Simulation summary

Formula  Symmetry  Case  Method  Remark  Result  lab value
La3Bi2Te  Immm  (010) surface, 9.8 Å film  optPBE-vdW  doubtful: it includes the strain energy of another functional's geometry  surface energy σ 0.57 J/m2  -
Hf5C4N  C2/m  -  PET-MAD-S 1.6 (machine-learned potential)  without LO-TO splitting  highest Γ-point phonon frequency 652 cm-1  -
monoclinic NaSbS2  C2/c  (001) surface, 5.7 Å film  HSEsol  -  IP 5.55 eV  -
La-Pt-Ni-Al compound LaPtNiAl  #160  neutral Ni_i, supercell of 32 atoms  hybrid DFT (HSE06)  -  average DOS within approximately ±0.4 eV of the Fermi level 0.462 states/eV per atom  -
zinc cyanamide (ZnCN2)  #122  Ga_Zn, 1 out of 12  hybrid DFT (HSE06)  -  a 8.914 Å; c-axis lattice parameter 5.395 Å; doped-site bond distance d_avg, averaged over the 4 nearest neighbours 2.105 Å; ΔV_atom/V_atom -0.292 %  -
rock-salt TiN  Fm-3m  Pd substituting for Ti, 1 in 27  DFT (r2SCAN)  -  substitutional energy 6.16 eV  -
Pb3SnSe2Te2  #99  neutral Sn_Pb (site 2 of 3), supercell of 32 atoms  HSE12  -  theoretical width of the largest electronic gap close to EF 0.387 eV; theoretical energy gap between occupied and unoccupied states 0.387 eV  -
gamma-copper(I) iodide  #216  S_I, 1 out of 16  DFT (r2SCAN)  -  theoretical width of the largest electronic gap close to EF 1.725 eV; theoretical energy gap between occupied and unoccupied states 0.000 eV  undoped CuI (F-43m): band gap = 2.95 eV